Computed values

| compound | space group | case | functional | remark | result | measured |
|---|---|---|---|---|---|---|
| Ru | - | - | vdW-DF3-opt2 | - | computed energy gap 0.00 eV | band gap = 0 eV (a metal, no gap) |
| W2CuAl | Pmmm, no. 47 | - | HSE12 | doubtful | mean Fermi velocity ⟨v_F⟩ 5.937 10⁵ m/s | - |
| ZnSiPSb | Cc | +1.5% biaxial strain in the (001) plane | GGA-PBEsol | without LO-TO splitting | highest phonon wavenumber at q = 0 (without LO–TO splitting) 451 cm⁻¹ | - |
| Ca2CdIBr5 | Cm, no. 8 | [010] axis strained uniaxially by +1.2% | PET-OMAD-S+D3(BJ) (machine-learned potential) | without LO-TO splitting | highest phonon wavenumber at q = 0 (without LO–TO splitting) 237 cm⁻¹ | - |
| In2Al2GaN4As | Imm2 | - | r²SCAN | - | average volume per atom 14.3 Å^3/atom | - |
| Sc4SbGaN2 | P-6m2 | - | HSE | - | computed energy gap 0.00 eV | - |
| MgF2 | Pa-3 | - | HSE | - | computed minimum direct energy gap 9.353 eV | MgF2 (P42/mnm): optical gap = 11.8 eV (single crystal, approximate one-photon absorption edge) |
| WCl6 | R-3 | at 4 GPa | r²SCAN+D3(BJ) | - | lowest optical-branch frequency at the BZ center (negative for an imaginary mode) 106.7 cm⁻¹ | - |
| AlB4N5 | I-4m2, no. 119 | (001) in-plane biaxial strain of -2.25% | PET-OMAD-S (machine-learned potential) | - | average volume per atom 6.5 Å^3/atom | - |
| CaCuSi3 | I4mm, no. 107 | lattice parameters set to CaPtSi3 values | r²SCAN | - | phonon-limited basal-plane resistivity at 300 K 12.93 uOhm cm; ρ_ph(300 K) along c 54.11 uOhm cm; electron-phonon coupling strength λ 0.469; mean free path of electrons at 300 K 11.16 nm | - |
| Ti2CSi | Pmc2_1, no. 26 | - | r²SCAN+D3(BJ) | - | electronic DOS in a window of about ±0.2 eV centered on the Fermi energy 0.217 states/eV per atom | - |
| γ-CsPbI3 | Pnma | -2.4% uniaxial strain along [100], other dimensions held | AM05 | - | computed energy gap 2.48 eV | - |